Computed values

DFT (LDA) predicts that Ga4CO4 in Cmc21 (on the lattice of Al4CO4) has a mean electron effective mass of 0.31 electron masses. DFT (r2SCAN) predicts that the manganese silicide MnSi2 in P4/mmm has a density of states within about 0.2 eV of the Fermi level of 0.542 states/eV per atom, a mean Fermi velocity of 5.442 10⁵ m/s, a shear modulus (Hill average) of 108.5 GPa, a Young's modulus (Hill average) of 272.4 GPa, an elastic constant C11 of 378.7 GPa and an elastic constant C12 of 36.02 GPa. DFT (r2SCAN) gives Ba3SiBr2 in Immm a volume of 39.4 Å³ per atom. MACE-MPA-0 (machine-learned potential) gives intermetallic Sc5Co4Pd in P4/mmm a volume of 15.8 Å³ per atom. AM05 predicts that intermetallic Rh2Au in P-3m1 has a calculated band gap of 0.00 eV. LAK gives the barium zinc silicide BaZn2Si in P6_3/mmc (cell parameters taken from BaLi2Si) a density of states within about 0.2 eV of the Fermi level of 0.302 states/eV per atom. TM gives the indium vanadium oxide In3VO7 in R3m (-2% biaxial strain parallel to (0001)) a calculated smallest direct gap of 2.787 eV. HSE06+D3(BJ) predicts that W3S2Se2Te2 in P3m1 (-3% biaxial (0001) strain at constant perpendicular cell length) has a calculated band gap of 0.33 eV. DFT (PBEsol) gives the hafnium aluminum sulfide HfAlS2 in R-3m (cell parameters taken from HfInS2) (remark: doubtful: a control may not isolate what it is meant to, or may not be quite as described) a shear modulus (Hill average) of 20.43 GPa, a Young's modulus (Hill average) of 43.83 GPa and an elastic constant C44 of 9.92 GPa. hybrid DFT (HSE06) predicts that ScAuV2O7 in C2 has a formation energy of -2.37 eV per atom. MACE-MPA-0 (machine-learned potential) predicts that the tungsten chromium platinum carbide WCr2PtC in P4/mmm has a volume of 12.6 Å³ per atom. optB88-vdW gives CB4Cl6O in R3m (P = 1.5 GPa) a volume of 19.0 Å³ per atom. When CB4Cl6O (R3m) at ambient pressure is measured, the volume is 22.69 Å³/atom (292 K, diffraction). DFT (PBEsol) predicts that the magnesium cadmium zinc sulfide Mg2CdZnS4 in P1 has a hole mass (harmonic mean over directions) of 0.476 m_e. hybrid DFT (HSE06) predicts that NaAlSiSe4 in I-4 has a mean electron effective mass of 0.31 electron masses. GW (G0W0@r²SCAN) gives the barium strontium lithium antimonide BaSrLi2Sb2 in P-3m1 a calculated smallest direct gap of 1.895 eV. DFT (LDA) predicts that intermetallic CoSn4 in Ccce (cell parameters taken from AuSn4) has a density of states within about 0.2 eV of the Fermi level of 0.599 states/eV per atom. MACE-MPA-0 (machine-learned potential) gives CdCuGe2P3As in P1 a lowest optical phonon at the zone centre (negative if imaginary) of 58.72 cm⁻¹. r²SCAN+D4 predicts that C38H52N2Te2 in P-1 has a calculated band gap of 1.74 eV. EAM (force field) predicts that intermetallic TiTaCo in Fmmm (+4.5% biaxial strain parallel to (010)) has an energy relative to the unstrained cell of 37.35 meV/atom and a mean in-plane stress, positive in tension of 8.114 GPa. revTPSS predicts that α-UCdO4 has a volume of 12.7 Å³ per atom. In experiments on UCdO4 (Cmmm), the volume is 14.09 Å³/atom (diffraction). HSEsol predicts that the palladium selenide PdSe in P6_3/mmc has a calculated band gap of 0.00 eV. In experiments on PdSe (P42/m), the band gap is 0.2 eV (thermal gap). DFT (r2SCAN) gives LaInMgTeSe2 in Pm a density of 4.558 g/cm³, a mean distance to the nearest neighbour of 2.845 Å, a lattice constant a of 9.250 Å, a lattice constant b of 4.463 Å, a lattice constant c of 10.14 Å and a β of the conventional cell of 101.3 °. PET-OMat-S (machine-learned potential) predicts that TiNb2Pb in P42/mmc has a formation energy of 0.04 eV per atom. PET-OMAD-S (machine-learned potential) predicts that the indium gallium aluminum arsenide In2Ga4AlAs7 in R3m (remark: without LO-TO splitting) has a highest zone-center phonon frequency of 357 cm⁻¹. DFT (PBEsol) predicts that Rb2Na2Pb4SbAs3 in Cm (+1% biaxial strain parallel to (001)) has a volume of 32.8 Å³ per atom. PBE0@PBE predicts that the cesium lanthanum tin oxide CsLaSn2O6 in P4/mmm (uniaxial strain ∥ [001]: -1.5%) has a calculated band gap of 3.46 eV. PBEsol+D3(BJ) predicts that stannite-type Cu2ZnGeS4 ([001], [100] shear strain component = +1.5%) has an energy relative to the unstrained cell of 0.618 meV/atom and a shear stress of 0.740 GPa. hybrid DFT (HSE06) gives the calcium copper oxide CaCu3O4 in Cmmm (remark: doubtful: it includes the strain energy of another functional's geometry) a formation energy of -1.27 eV per atom. DFT (PBEsol) predicts that intermetallic Ti5Ru3Ga2 in P3m1 has a density of states within about 0.2 eV of the Fermi level of 0.865 states/eV per atom. TM gives intermetallic Y2W in I4/mmm (P = 2 GPa) a volume of 24.9 Å³ per atom. SOGGA predicts that Y4P3Bi in Pm-3m (at 0.5 GPa) has a volume of 23.7 Å³ per atom. SevenNet-l3i5 (machine-learned potential) gives CsRbNbCl4Br2 in I-4m2 (uniaxial strain ∥ [001]: -1.5%) an energy relative to the unstrained cell of 0.155 meV/atom and a uniaxial stress, positive in tension of -0.098 GPa.